Simulation summary

Ba2MgSeO6 (Fm-3m), +2.4% (001) biaxial strain, out-of-plane dimension fixed by HSE06 -> theoretical energy band gap 2.3 eV
Ca2CuAgCoO2S2 (I-4m2) by HSE06 (remark: doubtful: the run may have ended in a false, metastable or unconverged electronic or spin state) -> theoretical energy band gap 0.0 eV
Zr4CrFe3 (P4/mmm), with the lattice vectors of Ti4CrFe3 by PBEsol+DMFT -> theoretical energy band gap 0.0 eV
YSc2GaC (P4/mmm) by PBEsol -> theoretical energy band gap 0.0 eV
δ-WN (P-6m2) by r²SCAN-L -> theoretical energy band gap 0.0 eV
TaWMo4CuIr (Pmm2), +3% equibiaxial strain in (010) by PBEsol -> theoretical energy band gap 0.0 eV
BaSrCuAsO (Cm) by HSE06 (remark: doubtful: a label or description may not fit the structure that was computed) -> theoretical energy band gap 1.2 eV
C16H6S6 (C2/c), at 6 GPa by DD-r²SCANH -> theoretical energy band gap 1.8 eV
SnSe2 (R-3m) by sX-LDA -> theoretical energy band gap 0.7 eV [expt.: SnSe2 (phase not stated): band gap 1.0 eV (single crystal, indirect, forbidden transitions, optical absorption)]
MgV4Co5 (P4/mmm) by LAK -> theoretical energy band gap 0.0 eV
AgAu2Pb (Cmc2_1), -2.25% (100) biaxial strain, out-of-plane dimension fixed by N12 -> theoretical energy band gap 0.0 eV
NbN (Fm-3m), with the lattice vectors of HfN by MS-B86bl -> theoretical energy band gap 0.0 eV [expt.: unstrained NbN (δ, cubic, Fm-3m): band gap 0 eV (a metal, no gap)]
LuCrO4 (C2/c), with the lattice vectors of LuMoO4 by PBEsol+DMFT -> theoretical energy band gap 0.0 eV
TiPdHg2 (P4/mmm) by MS-PBEl (remark: not the ground state) -> theoretical energy band gap 0.0 eV
CsAu (Pm-3m) by GW (G0W0@PBE) -> theoretical energy band gap 1.9 eV [expt.: optical gap 2.6 eV (optical absorption)]
CuWO3F2 (P2_1/m), at 4 GPa by HSE06 -> theoretical energy band gap 4.3 eV
Cs6RbKCu4P4 (Cm) by HSE06 -> theoretical energy band gap 1.5 eV
WAs (Pnma), with the lattice vectors of WP by HSE06 -> theoretical energy band gap 0.0 eV
ordered InP0.875Sb0.125 (P-4m2) by HISS+SOC -> theoretical energy band gap 1.3 eV
La2Cu2AlInGa4 (Pmm2), with the lattice vectors of La2Au2AlInGa4 by HSE06 -> theoretical energy band gap 0.0 eV
TiSe3 (Cmcm) by vdW-DF2 -> theoretical energy band gap 0.0 eV
chalcopyrite ZnSnP2 (I-42d), +1% biaxial strain in the (110) plane by PBEsol -> theoretical energy band gap 0.7 eV [expt.: unstrained ZnSnP2 (I-42d): band gap 1.66 eV]
Co4Pd3Ni2 (C2/m) by HSE06 -> theoretical energy band gap 0.0 eV
tetragonal Nb5Ge3, +1% equibiaxial strain in (100) by HSE06 -> theoretical energy band gap 0.0 eV [expt.: unstrained Nb5Ge3 (I4/mcm): band gap 0 eV (a metal, no gap)]